KAuF6 (R-3): theory against experiment

Lattice constant c. Calculations give 7.269 Å with r²SCAN. In the lab it is 7.315 Å (single crystal, 200 K, single-crystal XRD).

Lattice constant a. Calculations give 7.461 Å with r²SCAN. In the lab it is 7.496 Å (single crystal, 200 K, single-crystal XRD).